{"formula": "Sb2S3", "sg": "R-3c", "experiment": "Sb2S3 (amorphous): refractive index = 2.943 (at 800 nm, ellipsometry)", "xc": "r2SCAN-L", "optical absorption threshold at 10 per micron [eV]": 1.976, "reflectance R at λ = 589 nm [%]": 39.21, "refractive index n (λ = 589 nm)": 4.238, "extinction coefficient k at 589 nm": 0.669, "refractive index n (λ = 193 nm)": 1.327, "extinction coefficient k at 193 nm": 1.737}
{"formula": "elpasolite K2LiAlH6", "xc": "TASK", "optical absorption threshold at 10 per micron [eV]": 7.211, "reflectance R at λ = 589 nm [%]": 6.021, "refractive index n (λ = 589 nm)": 1.650, "extinction coefficient k at 589 nm": 0.000, "refractive index n (λ = 193 nm)": 2.092, "extinction coefficient k at 193 nm": 0.007}
{"formula": "Pb3O4", "sg": "Pbam, No. 55", "experiment": "Pb3O4 (minium, P42/mbc): refractive index = 2.4 (at 589 nm)", "xc": "TPSS", "optical absorption threshold at 10 per micron [eV]": 2.429, "reflectance R at λ = 589 nm [%]": 25.04, "refractive index n (λ = 589 nm)": 2.973, "extinction coefficient k at 589 nm": 0.284, "refractive index n (λ = 193 nm)": 1.844, "extinction coefficient k at 193 nm": 1.828}
{"formula": "BaSc2Te4O12", "sg": "P-1", "case": "-2.4% uniaxial strain along [100]", "xc": "sX-LDA", "optical absorption threshold at 10 per micron [eV]": 4.819, "reflectance R at λ = 589 nm [%]": 10.73, "refractive index n (λ = 589 nm)": 1.974, "extinction coefficient k at 589 nm": 0.000, "refractive index n (λ = 193 nm)": 2.351, "extinction coefficient k at 193 nm": 0.881}
{"formula": "Cu2AlBS4", "sg": "Aem2, No. 39", "xc": "vdW-DF-cx", "optical absorption threshold at 10 per micron [eV]": 2.404, "reflectance R at λ = 589 nm [%]": 30.25, "refractive index n (λ = 589 nm)": 3.440, "extinction coefficient k at 589 nm": 0.127, "refractive index n (λ = 193 nm)": 2.820, "extinction coefficient k at 193 nm": 1.973}
{"formula": "Ba2ScBiPb2O9", "sg": "Cmmm", "xc": "r2SCAN meta-GGA", "optical absorption threshold at 10 per micron [eV]": 2.644, "reflectance R at λ = 589 nm [%]": 23.02, "refractive index n (λ = 589 nm)": 2.834, "extinction coefficient k at 589 nm": 0.166, "refractive index n (λ = 193 nm)": 2.029, "extinction coefficient k at 193 nm": 0.942}
{"formula": "BaCaO2", "sg": "P4/nmm, No. 129", "xc": "DFT (PBEsol)", "optical absorption threshold at 10 per micron [eV]": 4.074, "reflectance R at λ = 589 nm [%]": 13.58, "refractive index n (λ = 589 nm)": 2.167, "extinction coefficient k at 589 nm": 0.000, "refractive index n (λ = 193 nm)": 2.510, "extinction coefficient k at 193 nm": 1.456}
{"formula": "MgSnO3", "sg": "P4/mbm, No. 127", "xc": "HSE06 hybrid DFT", "optical absorption threshold at 10 per micron [eV]": 4.992, "reflectance R at λ = 589 nm [%]": 9.336, "refractive index n (λ = 589 nm)": 1.880, "extinction coefficient k at 589 nm": 0.000, "refractive index n (λ = 193 nm)": 2.089, "extinction coefficient k at 193 nm": 0.365}
{"formula": "K2CuAgHf2Se6", "sg": "Amm2, No. 38", "case": "in the unit cell of K2CuAgHf2S6", "xc": "r2SCAN meta-GGA", "optical absorption threshold at 10 per micron [eV]": 2.158, "reflectance R at λ = 589 nm [%]": 31.43, "refractive index n (λ = 589 nm)": 3.491, "extinction coefficient k at 589 nm": 0.441, "refractive index n (λ = 193 nm)": 2.183, "extinction coefficient k at 193 nm": 1.814}
{"formula": "TiS2O6", "sg": "P-3m1, No. 164", "case": "in the unit cell of ZrS2O6", "xc": "HSE06+D3(BJ)", "optical absorption threshold at 10 per micron [eV]": 3.498, "reflectance R at λ = 589 nm [%]": 13.35, "refractive index n (λ = 589 nm)": 2.151, "extinction coefficient k at 589 nm": 0.000, "refractive index n (λ = 193 nm)": 0.667, "extinction coefficient k at 193 nm": 0.877}
{"formula": "In2Al6Sb5As3", "sg": "P3m1", "case": "-0.5% biaxial strain in the (0001) plane", "xc": "HSE06 hybrid DFT", "optical absorption threshold at 10 per micron [eV]": 2.721, "reflectance R at λ = 589 nm [%]": 32.02, "refractive index n (λ = 589 nm)": 3.599, "extinction coefficient k at 589 nm": 0.161, "refractive index n (λ = 193 nm)": 1.141, "extinction coefficient k at 193 nm": 2.492}
{"formula": "Rb2PbCd2Se4", "sg": "C2/m, No. 12", "case": "P = 6 GPa", "xc": "TASK", "optical absorption threshold at 10 per micron [eV]": 3.703, "reflectance R at λ = 589 nm [%]": 18.18, "refractive index n (λ = 589 nm)": 2.486, "extinction coefficient k at 589 nm": 0.000, "refractive index n (λ = 193 nm)": 1.817, "extinction coefficient k at 193 nm": 1.615}
{"formula": "In3Ga5P7Sb", "sg": "Pm, No. 6", "xc": "LAK", "optical absorption threshold at 10 per micron [eV]": 2.679, "reflectance R at λ = 589 nm [%]": 30.10, "refractive index n (λ = 589 nm)": 3.425, "extinction coefficient k at 589 nm": 0.134, "refractive index n (λ = 193 nm)": 1.468, "extinction coefficient k at 193 nm": 2.616}
{"formula": "tetragonal perovskite SrSnO3", "case": "P = 1.5 GPa", "xc": "r2SCAN0", "optical absorption threshold at 10 per micron [eV]": 5.789, "reflectance R at λ = 589 nm [%]": 8.581, "refractive index n (λ = 589 nm)": 1.829, "extinction coefficient k at 589 nm": 0.000, "refractive index n (λ = 193 nm)": 2.066, "extinction coefficient k at 193 nm": 0.235}
{"formula": "Sc2SSe2", "sg": "I4_1md, No. 109", "case": "P = 2 GPa", "xc": "HSE06 hybrid DFT", "optical absorption threshold at 10 per micron [eV]": 3.559, "reflectance R at λ = 589 nm [%]": 15.39, "refractive index n (λ = 589 nm)": 2.291, "extinction coefficient k at 589 nm": 0.000, "refractive index n (λ = 193 nm)": 1.814, "extinction coefficient k at 193 nm": 1.480}
{"formula": "SrPb2Te3", "sg": "P-3m1", "xc": "SCAN", "optical absorption threshold at 10 per micron [eV]": 2.022, "reflectance R at λ = 589 nm [%]": 47.04, "refractive index n (λ = 589 nm)": 5.264, "extinction coefficient k at 589 nm": 0.720, "refractive index n (λ = 193 nm)": 0.875, "extinction coefficient k at 193 nm": 1.281}
{"formula": "LaYAl2O6", "sg": "P-3m1, No. 164", "xc": "evGW0@r2SCAN", "optical absorption threshold at 10 per micron [eV]": 6.458, "reflectance R at λ = 589 nm [%]": 8.919, "refractive index n (λ = 589 nm)": 1.852, "extinction coefficient k at 589 nm": 0.000, "refractive index n (λ = 193 nm)": 2.352, "extinction coefficient k at 193 nm": 0.114}
{"formula": "SO2", "sg": "P4_2/mbc, No. 135", "experiment": "SO2 (Aea2): refractive index = 1.48 (film, at 670 nm, 85 K, two-angle laser interferometry)", "xc": "HSE06+D3(BJ)", "optical absorption threshold at 10 per micron [eV]": 6.233, "reflectance R at λ = 589 nm [%]": 8.266, "refractive index n (λ = 589 nm)": 1.807, "extinction coefficient k at 589 nm": 0.000, "refractive index n (λ = 193 nm)": 2.531, "extinction coefficient k at 193 nm": 0.294}